{"compound": "ordered BaSe₀.₅Te₀.₅", "space_group": "R-3m", "method": "GLLB-SC", "calculated smallest direct gap [eV]": 3.716}
{"compound": "KHF2", "space_group": "R-3m", "method": "optPBE-vdW", "remark": "without LO-TO splitting", "highest zone-center phonon frequency [cm-1]": 1412, "lab value": "KHF2 (I4/mcm): highest zone-centre phonon 1450 cm⁻¹ (infrared absorption between 90 and 293 K)"}
{"compound": "YHgO6I", "space_group": "P312", "method": "MS1", "volume [Å³/atom]": 14}
{"compound": "InRh₂Fe", "space_group": "P4/mmm", "system": "external pressure of 12 GPa", "method": "r²SCAN", "volume [Å³/atom]": 14}